## CaBa2SbBr2Cl (space group P4/mmm, #123)
PET-OMAD-S (machine-learned potential) results
volume: 38.8 Å³/atom

## Ru4NbMoTi2 (space group P4/mmm, #123)
DFT-PBEsol results
volume: 14.6 Å³/atom

## TaNb2Ru (space group F-43m)
DFT-PBEsol results
volume: 16.3 Å³/atom

## ZrSn2S5Se (space group P3m1)
r2SCAN+D3(BJ) results
volume: 23.4 Å³/atom

## La3YRh4 (space group Cm)
N12 results
volume: 22.5 Å³/atom

## PtNi (space group R-3m, #166), +1.5% biaxial strain in the (10-10) plane
EAM (force field) results
volume: 12.8 Å³/atom

## GaAl2Co9 (space group Immm, #71)
SevenNet-0 (machine-learned potential) results
volume: 11.3 Å³/atom

## MgCsRbCl4 (space group I4mm, #107)
DFT-PBEsol results
volume: 29.5 Å³/atom

## Al4AgNi (space group P4/mmm, #123)
DFT (LDA) results
volume: 16.0 Å³/atom

## Pb2Cd2SSe2Te (space group Amm2, #38)
DFT-HSE06 results
volume: 34.6 Å³/atom

## Co2Mo2W (space group I4mm, #107)
r2SCAN+rVV10 results
volume: 13.6 Å³/atom

## In3BSbAs3 (space group Amm2, #38)
optPBE-vdW results
volume: 27.0 Å³/atom

## Si6Ge5C (space group P31m, #157)
mBEEF results
volume: 18.8 Å³/atom

## Sn3Si2Ge (space group Imm2, #44), -1.5% biaxial strain in the (001) plane
DFT-r2SCAN results
volume: 27.0 Å³/atom

## TiSi5C6 (space group P3m1, #156)
PET-MAD-S 1.6 (machine-learned potential) results
volume: 10.8 Å³/atom

## NiZn5O6 (space group C2/m, #12)
rigid-ion Morse (force field) results
volume: 9.1 Å³/atom

## ZrBa2GeO6 (space group Fm-3m, #225)
rigid-ion Morse (force field) results
volume: 13.2 Å³/atom

## RbKAg2Se2 (space group P-3m1)
DFT-r2SCAN results
volume: 28.5 Å³/atom

## Be3Cd3Se4Te2 (space group P3m1, #156)
TM results
volume: 24.1 Å³/atom

## WRu (space group P42/mmc)
PET-OMat-S (machine-learned potential) results
volume: 15.3 Å³/atom

## InNiRuSc (space group F-43m, #216)
DFT-r2SCAN results
volume: 15.7 Å³/atom

## K4H2ClBr (space group P2/m), at 8 GPa
SevenNet-0 (machine-learned potential) results
volume: 21.8 Å³/atom

## Ag2LuLaO2 (space group Imma, #74)
MS1 results
volume: 19.4 Å³/atom

## GaInCa2N2 (space group P4mm, #99), at 9 GPa
DFT-r2SCAN results
volume: 15.5 Å³/atom

## NiAs-type MgO (space group P6_3/mmc, #194)
DFT-r2SCAN results
volume: 9.4 Å³/atom
experimental value: MgO (Fm-3m): volume = 9.34 Å³/atom (296 K, diffraction)

## Pd2Mo (space group Immm, #71)
DFT-PBEsol results
volume: 14.5 Å³/atom

## CaSb2HfO6 (space group R3)
DFT-PBEsol results
volume: 15.8 Å³/atom

## ordered ZnS0.75Te0.25 (space group P-4m2, #115)
PET-OMat-S (machine-learned potential) results
volume: 22.4 Å³/atom

## ordered Ga0.25In0.75As (space group P2/m, #10)
r2SCAN+rVV10 results
volume: 22.0 Å³/atom

## MgHf3P4 (space group Pm-3m)
HISS results
volume: 17.9 Å³/atom

## β-BeO, +4.5% biaxial strain in the (110) plane
Tersoff (force field) results
volume: 8.4 Å³/atom
experimental value: unstrained BeO (P42/mnm): volume = 6.97 Å³/atom (diffraction)

## PtCo4 (space group I4/m, #87)
GAM results
volume: 12.2 Å³/atom